We ran r2SCAN on Sr6Pd2Au in P-31m and found that its mean atomic volume is 39.5 Å^3/atom.
We ran r2SCAN on La2Au in C2/m and found that its mean atomic volume is 30.6 Å^3/atom.
When cubic rubidium selenide is calculated with r2SCAN+rVV10, the mean atomic volume is 42.3 Å^3/atom. Experimentally, it has a volume of 42.97 Å³/atom (diffraction).
When WCo2Ru in P4/mmm is calculated with r2SCAN, the mean atomic volume is 12.5 Å^3/atom.
We ran r2SCAN on Pd3Ag2Sn in Cmmm and found that its mean atomic volume is 16.5 Å^3/atom.
When YScPt2 in P4/mmm is calculated with r2SCAN, the mean atomic volume is 19.4 Å^3/atom.
We ran r2SCAN on ZrCo4Zn8 in I4/mmm and found that its mean atomic volume is 13.5 Å^3/atom.
We ran r2SCAN on Ni4CuZn in Cmmm and found that its mean atomic volume is 11.0 Å^3/atom.
When Ag3InGa8Se14 in Cm is calculated with r2SCAN+rVV10, the mean atomic volume is 25.0 Å^3/atom.
When PdAg3 in Pmmn is calculated with r2SCAN, the mean atomic volume is 16.6 Å^3/atom.
When K(HF)(H2PO4) in P21/c is calculated with r2SCAN, the mean atomic volume is 11.8 Å^3/atom. When it is measured, the volume is 11.53 Å³/atom (292 K, diffraction).
When La2Se2S in Cmc21 is calculated with r2SCAN+rVV10, the mean atomic volume is 27.9 Å^3/atom.
We ran r2SCAN+rVV10 on TlSrNpBr6 in P-31c and found that its mean atomic volume is 38.4 Å^3/atom.
When C18H12FNO3 in P-1 is calculated with r2SCAN+rVV10, the mean atomic volume is 9.0 Å^3/atom.
We ran r2SCAN on CmTaO4 in C2/c and found that its mean atomic volume is 13.1 Å^3/atom.
When RbSrYCl6 in P-31c is calculated with r2SCAN+rVV10, the mean atomic volume is 33.7 Å^3/atom.